Calculations on Ti3TaW4 (Cmm2) with r²SCAN yield a volume of 16.3 Å^3/atom.
Calculations on monoclinic strontium metavanadate (C2/m, monoclinic) with GGA-PBEsol yield a volume of 12.9 Å^3/atom. Measurements on SrV2O6 (Pnma) find a volume of 12.49 Å³/atom (diffraction).
With GGA-PBEsol, we obtain for tetragonal Nb$_{6}$PtGa (I4/mmm, tetragonal) a volume of 16.9 Å^3/atom.
With PET-MAD-S 1.6 (machine-learned potential), we obtain for monoclinic lead hafnate (C2/m, monoclinic) a volume of 15.2 Å^3/atom. Experiment gives PbHfO3 (Pbam) a volume of 14.12 Å³/atom (diffraction).
With GGA-PBEsol, we obtain for Ti2NbCo4Ge4 (Immm) a volume of 13.3 Å^3/atom.
Calculations on α-tantalum hemicarbide with GGA-PBEsol yield a volume of 13.6 Å^3/atom. In the lab, it shows a volume of 13.77 Å³/atom (293 K, diffraction).
Calculations on B2 SmRh with r²SCAN yield a volume of 21.2 Å^3/atom. In the lab, it shows a volume of 20.78 Å³/atom (diffraction).
Calculations on triclinic FePt$_{3}$Cu$_{4}$ (P-1, triclinic) with PET-OMat-S (machine-learned potential) yield a volume of 13.5 Å^3/atom.
With SevenNet-0 (machine-learned potential), we obtain for tetragonal Ta$_{5}$Nb$_{4}$Pd (P4/mmm, tetragonal) a volume of 18.0 Å^3/atom.
With GGA-PBEsol, we obtain for orthorhombic SrWO$_{3}$ (Imma, orthorhombic) a volume of 12.5 Å^3/atom.
Calculations on CaRuRhAs2 (I-4m2) with PET-OMAD-S (machine-learned potential) (remark: doubtful: it relaxed to a cell whose proportions differ from the given one's by over 8%) yield a volume of 17.7 Å^3/atom.
With GGA-PBEsol, we obtain for triclinic Mg$_{2}$Hg$_{4}$Se$_{5}$S (P1, triclinic) a volume of 27.3 Å^3/atom.
Calculations on orthorhombic HfPdGe (Pnma, orthorhombic) with r²SCAN yield a volume of 16.8 Å^3/atom.
Calculations on cubic ordered Ta$_{0.75}$Nb$_{0.25}$Fe$_{3}$ (Im-3m, cubic) with SevenNet-0 (machine-learned potential) yield a volume of 13.0 Å^3/atom.
With PET-MAD-S 1.6+D3(BJ) (machine-learned potential), we obtain for monoclinic lanthanum diarsenide (P2$_{1}$/c, monoclinic) a volume of 25.0 Å^3/atom. Experiment gives LaAs2 (Cc) a volume of 24.90 Å³/atom (295 K, diffraction).
Calculations on Zr3TiNb2Sb2 (I4mm) with r²SCAN yield a volume of 20.4 Å^3/atom.